Experiment gives YSb (Fm-3m) a volume of 29.28 Å³/atom (diffraction). At the r2SCAN+SOC level, rock salt yttrium antimonide (Fm3̄m, No. 225) shows a volume of 29.9 Å³/atom.

Measurements on AgInO2 (R-3m) find a volume of 14.63 Å³/atom (diffraction). According to PBE, 2H-silver indium oxide has a volume of 15.3 Å³/atom.

According to rigid-ion Morse (force field), Zn3SiO5 (P4/nmm) (+1% biaxial strain in the (001) plane) has a volume of 10.4 Å³/atom.

In the lab, TiO2 (P42/mnm) shows a volume of 10.39 Å³/atom (300 K, diffraction). According to GFN1-xTB (tight binding), titanium dioxide (P3₁21, No. 152) has a volume of 17.0 Å³/atom.